| compound | symmetry | theory | volume [Å^3/atom] | measured |
|---|---|---|---|---|
| Ti3O | R-3c | SevenNet-l3i5 (machine-learned potential) | 13.9 | Ti3O (P-31c): volume = 13.72 Å³/atom (diffraction) |